Simulation summary

Y3ZrO6 [R-3] / r²SCAN+rVV10 / ρ_calc: 5.25 g/cm³ / formation energy ΔE_cp relative to the most competing phases: 90 meV/atom / cohesion energy: 7.34 eV/atom
NASICON-type sodium zirconium arsenate / r2SCAN / average volume per atom: 15.7 Å3/atom; vs lab value: volume 15.52 Å³/atom (diffraction)
YTi4N6(10-1) surface [C2/m] / r2SCAN / E_surf: 0.62 J m⁻²
Ba2BiSbO6 [C2/m], no spin / r²SCAN+rVV10 / heat of formation: -2.32 eV/atom
spinel Zn2SnO4 [Fd-3m], (100) surface / r2SCAN / E_surf: 1.18 J m⁻²
Sc7PI12 [R-3] / HSE06 / calculated VBM–CBM gap: 0.34 eV
PrFeGe3 [I4mm] / r2SCAN (remark: 4f moments left out) / magnetic moment per atom: 0.21 μB/atom
Li2NiO3 [C2/m] / r²SCAN+U+rVV10 / magnetic moment per atom: 0.00 μB/atom